First-principles data

monoclinic GaMg3Zn8 in Cm / r2SCAN / a 8.896 Å / unit-cell edge length b 5.162 Å / c-axis lattice parameter 8.876 Å
trigonal As2Ge2Te5 in P-3m1, Cl atom occupying a Te lattice site (Cl_{Te}) (next to 3 As), doped with 20% chlorine / r2SCAN+rVV10 / a 4.155 Å / c-axis lattice parameter 16.30 Å / change in cell volume per atom -1.541 %
cubic Cu4PdYb in F-43m / r2SCAN / a 6.990 Å [experiment: a = 7.04 Å (polycrystal, X-ray powder diffraction)]
rhombohedral F6Li2Pb in R3 / HSE06 / a 5.328 Å / c-axis lattice parameter 14.05 Å
Cd5S2Te3 in Imm2 / HSE06 / a 4.442 Å / unit-cell edge length b 22.36 Å / c-axis lattice parameter 6.244 Å / density ρ 5.404 g/cm^3 / mean nearest-neighbor separation 2.664 Å / closest atom–atom distance 2.562 Å
AlC3Cr2Ti2 MAX phase, Hf atom occupying a Ti lattice site (Hf_{Ti}), doped with 8.33% hafnium / PBEsol / a 2.946 Å / c-axis lattice parameter 22.59 Å / ⟨dNN⟩ (dopant site, 6-fold coordination) 2.195 Å / change in cell volume per atom 1.169 %
orthorhombic Co2Hf5Sb in Fmmm / r2SCAN / a 9.906 Å / unit-cell edge length b 9.907 Å / c-axis lattice parameter 12.65 Å
HfZr2TiS8 in P3m1 / r2SCAN+D3(BJ) / a 3.603 Å / c-axis lattice parameter 23.24 Å
trigonal Pt2Si in P31m, Ni atom occupying a Pt lattice site (Ni_{Pt}) (11-fold site), substituted fraction x = 1/18 / PBEsol / a 6.463 Å / c-axis lattice parameter 3.534 Å / ⟨dNN⟩ (dopant site, 11-fold coordination) 2.711 Å / change in cell volume per atom -0.970 %
rhombohedral InS6Ti3 in R-3 / r2SCAN / a 5.932 Å / c-axis lattice parameter 22.89 Å / density ρ 3.219 g/cm^3 / mean nearest-neighbor separation 2.486 Å / closest atom–atom distance 2.416 Å
tetragonal InRuScZr in P4mm / r2SCAN / a 3.246 Å / c-axis lattice parameter 7.399 Å / density ρ 7.499 g/cm^3 / mean nearest-neighbor separation 2.862 Å / closest atom–atom distance 2.766 Å
FeAlF6 in P-31c / HSE06 / a 4.862 Å / c-axis lattice parameter 8.856 Å